First-principles data

Q: What does DSH give for Zn₃SnSSe₃ (No. 156)?
A: The calculated lowest direct bandgap is 1.893 eV.

Q: What does TASK give for Zn₃Cd₂MgTe₆ (No. 8)?
A: The calculated lowest direct bandgap is 2.220 eV.

Q: What does DD-r²SCANH give for Cd₂MgS₃ (No. 119) (uniaxial [001] strain of +1.5%, laterally clamped)?
A: The calculated lowest direct bandgap is 3.237 eV.

Task: estimate the HSE12s result for MgBaB₂O₅ (No. 5) (+0.5% (100) biaxial strain).
Answer: calculated lowest direct bandgap 6.785 eV, energy relative to the unstrained structure 0.224 meV per atom and mean biaxial stress (tension positive) 0.548 GPa

Q: What does DFT-r2SCAN give for PtK₂P₂ (No. 63)?
A: The calculated lowest direct bandgap is 0.846 eV.

Task: estimate the DD-r²SCANH result for SnLu₂CaO₆ (No. 146).
Answer: calculated lowest direct bandgap 6.391 eV

Q: What does HSE12s give for RhAgTe₂ (No. 166) (remark: doubtful)?
A: The calculated lowest direct bandgap is 1.485 eV.

Task: estimate the HSEsol+SOC result for CaBaAs₂ (No. 187) (uniaxial [11̄00] strain of +2%, laterally clamped).
Answer: calculated lowest direct bandgap 1.088 eV, energy relative to the unstrained structure 3.007 meV per atom and σ (uniaxial, tension positive) 1.554 GPa

Task: estimate the DD-r²SCANH result for AsSb₃STe₅ (No. 160).
Answer: calculated lowest direct bandgap 0.518 eV

Measurements on unstrained TaNO (C2/m) find a smallest direct gap of 2.59 eV (powder, optical).
Task: estimate the HISS+SOC result for gamma-TaNO (uniaxial strain ∥ [001]: -3%).
Answer: calculated lowest direct bandgap 4.230 eV

Q: What does GW (G0W0@HSE06) give for Al₃InP₂As₂ (No. 35)?
A: The calculated lowest direct bandgap is 2.092 eV.

Task: estimate the HSE06+D3(BJ) result for Ga₂In₂S₃Se (No. 8) (+2% (100) biaxial strain).
Answer: calculated lowest direct bandgap 1.397 eV, energy relative to the unstrained structure 6.465 meV per atom and mean biaxial stress (tension positive) 2.109 GPa

Task: estimate the evGW0@r²SCAN result for AuK₂As (No. 63).
Answer: calculated lowest direct bandgap 1.846 eV

Task: estimate the DFT-PBEsol result for Ge₃Si₇ (No. 160) (+0.75% (0001) biaxial strain).
Answer: calculated lowest direct bandgap 0.932 eV

Q: What does MS2 give for Sr₃OS₂ (No. 164)?
A: The calculated lowest direct bandgap is 3.237 eV.

Task: estimate the DFT-HSE06 result for Al₂Ga₅P₄As₃ (No. 160).
Answer: calculated lowest direct bandgap 2.041 eV and harmonic mean of the directional hole effective masses 0.239 mₑ

Task: estimate the HSE06+D3(BJ) result for Sn₂TiS₃Se₃ (No. 146).
Answer: calculated lowest direct bandgap 1.179 eV and harmonic mean of the directional hole effective masses 0.589 mₑ

Task: estimate the vdW-DF-cx result for Cu₂MgGeTe₄ (No. 121) (under an applied pressure of 4 GPa).
Answer: calculated lowest direct bandgap 0.158 eV

Task: estimate the B1WC result for Cs2MoO2S2 (C2/c) (-3.6% biaxial strain in the (001) plane, other dimensions held).
Answer: calculated lowest direct bandgap 3.446 eV

Q: What does DFT (LDA) give for POCl (P4/nmm)?
A: The calculated lowest direct bandgap is 1.800 eV.

When AlGa3N4 (alloy, P63mc) is measured, the band gap is 3.95 eV (film, 106 nm, 300 K, spectroscopic ellipsometry).
Task: estimate the DFT-HSE06 result for AlGa₃N₄ (No. 160) (uniaxial strain ∥ [112̄0]: -1.6%).
Answer: calculated lowest direct bandgap 3.419 eV, energy relative to the unstrained structure 2.827 meV per atom and σ (uniaxial, tension positive) -5.127 GPa

Q: What does optB88-vdW give for Ti₂S₃Se (No. 164) (keeping the Hf₂S₃Se lattice) (remark: doubtful: the gap is so narrow that the bands may be crossed or inverted)?
A: The calculated lowest direct bandgap is 0.296 eV.

Q: What does DFT-HSE06 give for CuK₃C₄N₄ (No. 161)?
A: The calculated lowest direct bandgap is 5.659 eV.

As measured, ZnS (zincblende, F-43m) has a band gap of 3.8 eV (direct).
Q: What does GW (G0W0@r²SCAN) give for ZnS (No. 156)?
A: The calculated lowest direct bandgap is 3.664 eV.

Task: estimate the DFT-PBEsol result for ZnCd₃Te₄ (No. 115).
Answer: calculated lowest direct bandgap 0.718 eV

Task: estimate the DFT-HSE06 result for KBrF₂ (No. 194) (keeping the RbBrF₂ lattice).
Answer: calculated lowest direct bandgap 4.490 eV

Q: What does PBEsol+D3(BJ) give for MgS₂ (No. 205) (-1% (001) biaxial strain)?
A: The calculated lowest direct bandgap is 2.502 eV.

Q: What does r²SCANh give for InCl3 (R-3) (at 3 GPa)?
A: The calculated lowest direct bandgap is 4.999 eV.

Task: estimate the DFT-HSE06 result for TlNa₂KBrCl₃ (No. 6) (-1.5% (001) biaxial strain).
Answer: calculated lowest direct bandgap 4.671 eV, energy relative to the unstrained structure 1.204 meV per atom and mean biaxial stress (tension positive) -0.456 GPa

Q: What does SCAN0 give for Al₂GaSc₃N₆ (No. 164) (keeping the Sc₃InAl₂N₆ lattice)?
A: The calculated lowest direct bandgap is 4.243 eV.

Experimentally, MgSiN2 (Pna21) has a smallest direct gap of 6.35 eV (film, optical transmittance).
Task: estimate the DFT-HSE06 result for chalcopyrite MgSiN2 (I-42d).
Answer: calculated lowest direct bandgap 4.975 eV

When unstrained ZnTe (F-43m) is measured, the band gap is 2.26 eV.
Task: estimate the DFT-HSE06 result for ZnTe (P6422) (+0.75% uniaxial strain along [0001]).
Answer: calculated lowest direct bandgap 1.336 eV, energy relative to the unstrained structure 0.324 meV per atom and σ (uniaxial, tension positive) 0.532 GPa